First-principles data

At the LDA level, ZrGe (zirconium germanide) (P63/mmc) shows a density of electronic states g(E) within roughly 0.2 eV on either side of the Fermi level of 0.157 states/eV per atom and an average vF of 5.276 10⁵ m/s.
At the HSEsol level, Y3SbSe2 (Immm) (on the lattice of Y3SbTe2) shows a density of electronic states g(E) within roughly 0.2 eV on either side of the Fermi level of 0.427 states/eV per atom.
According to HSE06, Al3BN3Sb (P3m1) has a density of electronic states g(E) within roughly 0.2 eV on either side of the Fermi level of 0.121 states/eV per atom.
According to LDA, CoNiW2As4 (P-3m1) has a density of electronic states g(E) within roughly 0.2 eV on either side of the Fermi level of 0.356 states/eV per atom.
At the r2SCAN level, Sn5Si2C (Cmm2) shows a density of electronic states g(E) within roughly 0.2 eV on either side of the Fermi level of 0.331 states/eV per atom.
At the r²SCAN+D3(BJ)+SOC level, ordered Hf0.5Ti0.5Se2 (P2/m) (at a pressure of 4 GPa) shows a density of electronic states g(E) within roughly 0.2 eV on either side of the Fermi level of 0.173 states/eV per atom.
According to HISS, the Nb-Co compound Nb3Co (Fm-3m) has a density of electronic states g(E) within roughly 0.2 eV on either side of the Fermi level of 0.408 states/eV per atom and an average vF of 3.736 10⁵ m/s.
At the PBEsol level, fcc Au (uniaxially strained by +2% along [110]) shows a density of electronic states g(E) within roughly 0.2 eV on either side of the Fermi level of 0.285 states/eV per atom, an average vF of 13.34 10⁵ m/s, a direction-averaged ωp of 8.918 eV, a directionally averaged resistivity–mean free path product of 8.384 10⁻¹⁶ Ω m² and a tension-positive uniaxial stress of 1.469 GPa. Measurements on unstrained Au (Fm-3m) find a plasma energy of 8.9 eV (Drude fit with constant interband permittivity).
According to rSCAN, D022 TaPt3 (I4/mmm) has a density of electronic states g(E) within roughly 0.2 eV on either side of the Fermi level of 0.356 states/eV per atom and an average vF of 5.651 10⁵ m/s.
According to N12, ordered Nb2Ge0.5Si0.5N (P-6m2) has a density of electronic states g(E) within roughly 0.2 eV on either side of the Fermi level of 0.494 states/eV per atom.
At the vdW-DF3-opt1 level, La4AsPI4 (C2/m) shows a density of electronic states g(E) within roughly 0.2 eV on either side of the Fermi level of 0.348 states/eV per atom.
At the PBEsol level, Sc2MgSi2 (scandium magnesium silicide) (P4/mbm) (in the unit cell of Sc2AlSi2) (remark: doubtful) shows a density of electronic states g(E) within roughly 0.2 eV on either side of the Fermi level of 0.385 states/eV per atom.
At the r²SCAN+rVV10 level, ordered Zr0.5Hf0.5V2 (F-43m) shows a density of electronic states g(E) within roughly 0.2 eV on either side of the Fermi level of 2.128 states/eV per atom.
According to PBEsol+D3(BJ), In2S2Te (Immm) has a density of electronic states g(E) within roughly 0.2 eV on either side of the Fermi level of 0.290 states/eV per atom.
At the SOGGA11 level, ordered CSi0.5Ge1.5 (Imm2) shows a density of electronic states g(E) within roughly 0.2 eV on either side of the Fermi level of 0.172 states/eV per atom.
At the HISS+SOC level, LuAgZn2 (Fm-3m) shows a density of electronic states g(E) within roughly 0.2 eV on either side of the Fermi level of 0.299 states/eV per atom and an average vF of 8.103 10⁵ m/s.
According to PBEsol, the Sc-Pd-Zn compound ScPd2Zn (P4/mmm) has a density of electronic states g(E) within roughly 0.2 eV on either side of the Fermi level of 0.596 states/eV per atom, an average vF of 4.013 10⁵ m/s, a Voigt–Reuss–Hill shear modulus of 35.96 GPa, a polycrystalline Young's modulus (Hill) of 99.41 GPa, an elastic stiffness c11 of 169.3 GPa and an elastic stiffness c12 of 124.8 GPa.
According to MS-B86bl, MoNiAl2 (P4mm) has a density of electronic states g(E) within roughly 0.2 eV on either side of the Fermi level of 0.501 states/eV per atom and an average vF of 4.320 10⁵ m/s.
At the HSE06 level, SnSTe (C2/m) ((100) in-plane biaxial strain of -0.8%) shows a density of electronic states g(E) within roughly 0.2 eV on either side of the Fermi level of 0.130 states/eV per atom.
At the PBEsol level, SrAg2GaSi (strontium silver gallium silicide) (I4mm) shows a density of electronic states g(E) within roughly 0.2 eV on either side of the Fermi level of 0.382 states/eV per atom, a Voigt–Reuss–Hill shear modulus of 33.93 GPa, a polycrystalline Young's modulus (Hill) of 88.33 GPa, an elastic stiffness c11 of 130.5 GPa, an elastic stiffness c12 of 24.67 GPa and an elastic stiffness c13 of 60.45 GPa.
According to HSE06, Ti3Nb (Cmcm) has a density of electronic states g(E) within roughly 0.2 eV on either side of the Fermi level of 0.727 states/eV per atom.
At the MS1 level, Zr3HfCN3 (P4mm) shows a density of electronic states g(E) within roughly 0.2 eV on either side of the Fermi level of 0.301 states/eV per atom.
At the LDA level, NiAs-type SnCu shows a density of electronic states g(E) within roughly 0.2 eV on either side of the Fermi level of 0.333 states/eV per atom and an average vF of 11.59 10⁵ m/s.
According to HISS, MnRu2Sn (Fm-3m) (remark: not the ground state) has a density of electronic states g(E) within roughly 0.2 eV on either side of the Fermi level of 0.700 states/eV per atom, a spin polarisation in the vicinity of the Fermi level of 68.90 % and a highest spin moment of any atom of 4.240 μB. In experiments on MnRu2Sn (Fm-3m), the ordered moment is 3.4 μB (for Mn, 15 K, neutron powder diffraction).
According to r²SCAN+SOC, Lu4N3 (lutetium nitride) (I4/mmm) has a density of electronic states g(E) within roughly 0.2 eV on either side of the Fermi level of 0.278 states/eV per atom.
According to r²SCAN-L, the Mg-Sc-Ti compound MgScTi (P4/nmm) has a density of electronic states g(E) within roughly 0.2 eV on either side of the Fermi level of 1.194 states/eV per atom.
According to LDA, the Sc-Mn-Cu-Pt compound ScMnCuPt (F-43m) has a density of electronic states g(E) within roughly 0.2 eV on either side of the Fermi level of 0.727 states/eV per atom, an average vF of 4.122 10⁵ m/s, a spin polarisation in the vicinity of the Fermi level of -21.39 % and a highest spin moment of any atom of 3.505 μB.
According to HSE06, CaYC4 (calcium yttrium carbide) (Cmmm) has a density of electronic states g(E) within roughly 0.2 eV on either side of the Fermi level of 0.130 states/eV per atom.
At the r2SCAN level, rock-salt ScSe (Fm-3m) (+1.5% biaxial strain in the (110) plane, other dimensions held) shows a density of electronic states g(E) within roughly 0.2 eV on either side of the Fermi level of 0.633 states/eV per atom, an average vF of 6.375 10⁵ m/s, a strain-induced change in total energy of 5.773 meV atom⁻¹ and an average in-plane stress (tensile positive) of 2.868 GPa.
According to optB86b-vdW, MgSc2Se (R-3m) has a density of electronic states g(E) within roughly 0.2 eV on either side of the Fermi level of 0.761 states/eV per atom and an average vF of 2.865 10⁵ m/s.
At the SCAN+rVV10 level, VNbWC3 (vanadium niobium tungsten carbide) (I4mm) (uniaxially strained by +1% along [100]) shows a density of electronic states g(E) within roughly 0.2 eV on either side of the Fermi level of 0.454 states/eV per atom.
At the PBEsol+SOC level, the Ni-Cu compound Ni7Cu (Fm-3m) (remark: doubtful) shows a density of electronic states g(E) within roughly 0.2 eV on either side of the Fermi level of 1.390 states/eV per atom.